r²SCAN run on AlC2Ti3VZn (space group Cm, no. 8) finished: average distance from V to its 3 nearest neighbors = 2.017 angstrom, average distance from Ti to its 3 nearest neighbors = 2.098 angstrom
LDA run on Ag3Ba2Ge2In2Li (space group Pmm2, no. 25) finished: mean density of states in a window of roughly ±0.4 eV centred on EF = 0.569 states/eV per atom
LDA run on cubic Laves phase Ir2Sc, lutetium-for-scandium substitution (Lu(Sc)), 1/8 substitution (remark: doubtful: it includes the strain energy of another functional's geometry) finished: substitution energy E_sub = -0.17 eV
r2SCAN+D3(BJ) run on Mo3S2Se3Te (space group Cm, no. 8) finished: average interlayer distance d = 6.522 angstrom
N12 run on AlN3Zr4 (space group P6_3/mmc, no. 194), neutral antisite aluminum on the nitrogen sublattice (Al(N)) (site 2 of 2), supercell size: 48 atoms finished: mean density of states in a window of roughly ±0.4 eV centred on EF = 0.299 states/eV per atom
HSE06 run on Ba5O14V5 (space group P-3m1, no. 164), rhodium-for-vanadium substitution (Rh(V)) (site 1 of 3), 1/5 substitution finished: net spin magnetisation per cell = 5 μ_B, maximum atom-resolved spin moment = 1.815 μ_B
OFR2 run on AlCuPt, (110) film, roughly 8 Å in thickness, outermost Cu sites occupied by Ni finished: work function φ = 4.66 eV
revTPSS run on rock-salt SrO (space group Fm-3m), W substituting for Sr, 1 in 16 finished: net spin magnetisation per cell = 2 μ_B, maximum atom-resolved spin moment = 1.726 μ_B
HSE06 run on K2VCl3F (space group Immm), (010) surface, 12.2 Å film (remark: not the ground state) finished: net spin moment = 0.43 μ_B/atom
r²SCAN run on ordered InP0.25As0.75 (space group Cm, no. 8), (010) facet, 10.7 Å slab finished: surface formation energy = 0.60 J m-2
r²SCAN run on NiSn (space group P6/mmm, no. 191) finished: formation energy from the elements = -0.17 eV atom⁻¹; vs experiment: NiSn (phase not stated): formation enthalpy -62.7 kJ/mol (298 K)
vdW-DF-cx run on C2V3 (space group Cmcm, no. 63), iron-for-vanadium substitution (Fe(V)) (4-fold site), 1/18 substitution (remark: doubtful: it includes the strain energy of another functional's geometry) finished: substitution energy E_sub = 1.29 eV
PBEsol+DMFT run on CrHfN3Ti (space group Cm, no. 8) finished: largest local d moment surviving at long times in the paramagnet = 1.583 μ_B, max. d-shell μ_inst = 2.270 μ_B
HSEsol run on ordered Cd0.2Zn0.8S (space group Imm2, no. 44), (100) facet, 7.7 Å slab finished: calculated band gap Eg = 3.26 eV; vs experiment: Cd0.2Zn0.8S (alloy, F-43m): band gap 3.25 eV (film, 190 nm, optical absorption)
PBEsol run on AuGe2Zr2 (space group P4/mbm, no. 127) finished: mean density of states in a window of roughly ±0.2 eV centred on EF = 0.380 states/eV per atom
PBEsol run on Ga4BAs3Sb2 (space group R3m), neutral H interstitial, 40-atom cell, from the pure elements (remark: doubtful) finished: E_form = 0.52 eV